derived from r2SCAN and from the RPA on the volume (on r2SCAN's orbitals) gives famatinite Cu$_3$SbS$_4$ [No. 121] a decrease in size with the random phase approximation of 0.6 %.
r2SCAN+U+rVV10 gives Tl4Ni7(PO4)6 [Cm] a density ρ of 6.05 g/cm3 and a formation energy ΔE$_{cp}$ relative to the most competing phases of -3 meV/atom.
r2SCAN gives MgTi4N5 [C2/m] a compression modulus of 266 GPa.
AFQMC on cohesion (with the RPA's size correction) predicts that In2AlN3 [Cmc21] has an auxiliary-field QMC cohesive energy E$_{coh}$ of 4.51 eV/atom and a correlation fraction of the cohesive energy (E$_{coh}$^corr/E$_{coh}$) of 48 %.
r2SCAN predicts that DyP [Fm-3m] has a ΔE$_f$ of -1.9 eV/atom.
r2SCAN predicts that the (11-1) surface of La2TiN3 [C2/c] has a work function φ of 2.5 eV.
rev-vdW-DF2 predicts that trigonal PtThS$_2$ [No. 156] has a net magnetization of 0.0 μB/atom.
r2SCAN predicts that trigonal Th$_2$AsON [No. 156] has a ΔE$_f$ of -2.5 eV/atom.
derived from the RPA on the volume (on r2SCAN's orbitals) gives orthorhombic Sr$_2$Al$_2$SiO$_7$ [No. 35] a mass density ρ within the random phase approximation (RPA) of 3.765 g/cm3.
r2SCAN gives hexagonal K$_6$MnS$_4$ [No. 186] a density ρ of 2.15 g/cm3, a formation energy ΔE$_{cp}$ relative to the most competing phases of -13 meV/atom and a cohesive energy per atom of 3.15 eV/atom.
r2SCAN+rVV10 predicts that orthorhombic GeAsSe [No. 52] has a net magnetization of 0.0 μB/atom.
r2SCAN gives the (103) surface of tetragonal LaTi$_2$Rh$_2$ [No. 139] a work function φ of 3.3 eV.
Experimentally, SnTaS2 (P63/mmc) has a volume of 20.49 Å³/atom (diffraction). r2SCAN gives SnTaS2 [P63/mmc] an atomic volume of 21 Å^3/atom.
In experiments on Bi2NiMnO6 (monoclinic rock-salt ordered double perovskite, C2), the saturation moment per atom is 0.41 μB (ceramic, 5 K, SQUID magnetometry). r2SCAN predicts that monoclinic bismuth nickel manganese oxide [No. 14] has a net magnetization of 0.5 μB/atom.
derived from the RPA on the spins' coupling (on r2SCAN+U's orbitals) gives laihunite (Fe$_3$Si$_2$O$_8$) an energy gain of the best antiparallel spin arrangement over parallel alignment in the random phase approximation of 62 meV per magnetic atom.
r2SCAN+U predicts that rhombohedral CrVO$_3$ [No. 161] has a critical strain at the ideal tensile strength of 24 % and a c-axis ideal tensile strength σ$_{ideal}$ of 59.9 GPa.